Simulation summary

- Y2Sc3N5 in C2/m: PET-OMat-S (machine-learned potential) Voigt–Reuss–Hill shear modulus 129.6 GPa, aggregate Young's modulus Y (VRH) 310.0 GPa
- TaSbO₅ in No. 6: PET-MAD-S 1.6+D3(BJ) (machine-learned potential) Voigt–Reuss–Hill shear modulus 67.80 GPa, aggregate Young's modulus Y (VRH) 182.4 GPa, VRH Poisson's ratio 0.345, speed of sound (longitudinal, polycrystalline) 6.564 km s⁻¹, transverse elastic wave velocity in the polycrystal 3.192 km s⁻¹, Debye temperature from elastic constants 446.9 K
- Ba₂SnZrO₆ in No. 123: r2SCAN Voigt–Reuss–Hill shear modulus 100.9 GPa, aggregate Young's modulus Y (VRH) 250.5 GPa, second-order elastic constant C11 303.1 GPa, second-order elastic constant C12 87.23 GPa, second-order elastic constant C13 89.72 GPa
- boron nitride in No. 187, P6̄m2 starting geometry: rev-vdW-DF2 Voigt–Reuss–Hill shear modulus 96.33 GPa, aggregate Young's modulus Y (VRH) 235.1 GPa, second-order elastic constant C11 889.1 GPa, second-order elastic constant C12 201.2 GPa, second-order elastic constant C13 -0.58 GPa [observed: BN (cubic, F-43m): shear modulus = 405 GPa (polycrystal, 298 K, binderless sintered, grain size 2-12 um); BN (h-BN, P63/mmc): Young's modulus = 84 GPa (ceramic, 298 K)]
- Ti₃NbN₄ in No. 65: PET-OMAD-S (machine-learned potential) Voigt–Reuss–Hill shear modulus 148.0 GPa, aggregate Young's modulus Y (VRH) 374.6 GPa, VRH Poisson's ratio 0.266, speed of sound (longitudinal, polycrystalline) 8.563 km s⁻¹, transverse elastic wave velocity in the polycrystal 4.836 km s⁻¹, Debye temperature from elastic constants 753.6 K
- SrSnO3 in Pm-3m, on the lattice of BaSnO3: PET-OMAD-S (machine-learned potential) Voigt–Reuss–Hill shear modulus 81.00 GPa, aggregate Young's modulus Y (VRH) 198.3 GPa, second-order elastic constant C11 241.1 GPa, second-order elastic constant C12 59.38 GPa, second-order elastic constant C44 75.01 GPa, VRH Poisson's ratio 0.224
- Pd₃Fe in No. 221, lattice fixed to that of Ni₃Fe: PET-OMat-S (machine-learned potential) Voigt–Reuss–Hill shear modulus 190.5 GPa, aggregate Young's modulus Y (VRH) 521.9 GPa, second-order elastic constant C11 799.5 GPa, second-order elastic constant C12 600.6 GPa, second-order elastic constant C44 294.0 GPa, VRH Poisson's ratio 0.370
- Ti₄AlC₂As in No. 187: MACE-MPA-0 (machine-learned potential) Voigt–Reuss–Hill shear modulus 88.94 GPa, aggregate Young's modulus Y (VRH) 223.4 GPa, second-order elastic constant C11 281.3 GPa, second-order elastic constant C12 111.8 GPa, second-order elastic constant C13 97.92 GPa, second-order elastic constant C33 211.2 GPa
- Fe₃CoPd₈ in No. 10: EAM (force field) Voigt–Reuss–Hill shear modulus 59.19 GPa, aggregate Young's modulus Y (VRH) 161.3 GPa
- Ir2Co3AgAl6 in P-3m1: PET-OMat-S (machine-learned potential) Voigt–Reuss–Hill shear modulus 55.51 GPa, aggregate Young's modulus Y (VRH) 149.9 GPa, second-order elastic constant C11 282.2 GPa, second-order elastic constant C12 127.9 GPa, second-order elastic constant C13 102.8 GPa, second-order elastic constant C33 274.7 GPa
- Cu₃PAs in No. 25: PET-OMat-S (machine-learned potential) Voigt–Reuss–Hill shear modulus 18.55 GPa, aggregate Young's modulus Y (VRH) 51.89 GPa
- NiAg in R-3m: SevenNet-0 (machine-learned potential) Voigt–Reuss–Hill shear modulus 39.31 GPa, aggregate Young's modulus Y (VRH) 107.5 GPa, structural energy difference relative to the P4/mmm form 7.86 meV per atom, VRH Poisson's ratio 0.367, speed of sound (longitudinal, polycrystalline) 4.422 km s⁻¹, transverse elastic wave velocity in the polycrystal 2.027 km s⁻¹
- HgZnSeTe in No. 160: Stillinger-Weber (force field) Voigt–Reuss–Hill shear modulus 20.70 GPa, aggregate Young's modulus Y (VRH) 54.99 GPa, second-order elastic constant C11 79.59 GPa, second-order elastic constant C12 38.74 GPa, second-order elastic constant C13 38.34 GPa, second-order elastic constant C33 92.08 GPa
- K2ZrWS6 in P4/mmm: PET-MAD-S 1.6 (machine-learned potential) Voigt–Reuss–Hill shear modulus 41.39 GPa, aggregate Young's modulus Y (VRH) 105.7 GPa, second-order elastic constant C11 175.3 GPa, second-order elastic constant C12 36.64 GPa, second-order elastic constant C13 31.38 GPa, second-order elastic constant C33 160.7 GPa
- D022 titanium trialuminide: PET-MAD-S 1.6 (machine-learned potential) Voigt–Reuss–Hill shear modulus 87.22 GPa, aggregate Young's modulus Y (VRH) 201.8 GPa, second-order elastic constant C11 179.1 GPa, second-order elastic constant C12 77.74 GPa, second-order elastic constant C13 42.14 GPa, second-order elastic constant C33 200.9 GPa [observed: shear modulus = 93 GPa (tI8, polycrystal, average of single-crystal constants), Young's modulus = 215.7 GPa (D0_22), C11 = 217.7 GPa (tetragonal, single crystal), C12 = 57.7 GPa (tetragonal, single crystal), C13 = 45.5 GPa (tetragonal, single crystal), C33 = 217.5 GPa (tetragonal, single crystal)]
- PtMgSe2 in C2/m: PET-MAD-S 1.6 (machine-learned potential) Voigt–Reuss–Hill shear modulus 26.88 GPa, aggregate Young's modulus Y (VRH) 71.33 GPa, VRH Poisson's ratio 0.327, speed of sound (longitudinal, polycrystalline) 3.745 km s⁻¹, transverse elastic wave velocity in the polycrystal 1.900 km s⁻¹, Debye temperature from elastic constants 229.7 K
- Ge7Si5 in Cm: PET-OMat-S (machine-learned potential) Voigt–Reuss–Hill shear modulus 50.95 GPa, aggregate Young's modulus Y (VRH) 122.9 GPa, VRH Poisson's ratio 0.206, Vickers hardness H_V from an empirical formula 7.693 GPa, speed of sound (longitudinal, polycrystalline) 5.840 km s⁻¹, transverse elastic wave velocity in the polycrystal 3.552 km s⁻¹
- SrCaHf2O6 in Amm2: SevenNet-0 (machine-learned potential) Voigt–Reuss–Hill shear modulus 65.08 GPa, aggregate Young's modulus Y (VRH) 166.7 GPa, VRH Poisson's ratio 0.281, speed of sound (longitudinal, polycrystalline) 5.416 km s⁻¹, transverse elastic wave velocity in the polycrystal 2.989 km s⁻¹, Debye temperature from elastic constants 419.2 K
- cubic barium zirconate, R3m starting geometry: rigid-ion Morse (force field) Voigt–Reuss–Hill shear modulus 104.3 GPa, aggregate Young's modulus Y (VRH) 262.3 GPa, second-order elastic constant C11 375.9 GPa, second-order elastic constant C12 82.81 GPa, second-order elastic constant C44 82.80 GPa, structural energy difference relative to the Pm3̄m form 0.00 meV per atom [observed: shear modulus = 103 GPa (cubic perovskite), Young's modulus = 240.5 GPa (polycrystal, 96% dense, 298 K)]
- TiSi in Fm-3m: MACE-MPA-0 (machine-learned potential) Voigt–Reuss–Hill shear modulus 39.09 GPa, aggregate Young's modulus Y (VRH) 105.2 GPa, second-order elastic constant C11 281.6 GPa, second-order elastic constant C12 29.50 GPa, second-order elastic constant C44 12.85 GPa, VRH Poisson's ratio 0.346 [observed: TiSi (Pnma): Young's modulus = 255 GPa (polycrystal, nanoindentation at 50 mN)]
- Li3As in Pm-3m: PET-OMAD-S (machine-learned potential) Voigt–Reuss–Hill shear modulus 12.11 GPa, aggregate Young's modulus Y (VRH) 33.17 GPa, second-order elastic constant C11 53.52 GPa, second-order elastic constant C12 37.02 GPa, second-order elastic constant C44 15.65 GPa, VRH Poisson's ratio 0.370
- ZnGeN2 in R3m: PBE Voigt–Reuss–Hill shear modulus 74.31 GPa, aggregate Young's modulus Y (VRH) 190.3 GPa, second-order elastic constant C11 260.7 GPa, second-order elastic constant C12 106.0 GPa, second-order elastic constant C13 69.53 GPa, second-order elastic constant C33 289.8 GPa
- CaCu₂GeSe₄ in No. 82: MACE-MPA-0 (machine-learned potential) Voigt–Reuss–Hill shear modulus 10.10 GPa, aggregate Young's modulus Y (VRH) 28.31 GPa, second-order elastic constant C11 61.77 GPa, second-order elastic constant C12 41.52 GPa, second-order elastic constant C13 43.45 GPa, second-order elastic constant C33 54.90 GPa
- 2H-SiGe: PBEsol Voigt–Reuss–Hill shear modulus 56.81 GPa, aggregate Young's modulus Y (VRH) 138.2 GPa, second-order elastic constant C11 166.9 GPa, second-order elastic constant C12 46.21 GPa, second-order elastic constant C13 28.57 GPa